| Formula | Case | measured | Method | Bulk modulus [GPa] |
|---|---|---|---|---|
| LiF | at a pressure of 5 GPa | LiF (Fm-3m) at ambient pressure: bulk modulus = 69.6 GPa | DFT (PBEsol) | 95 |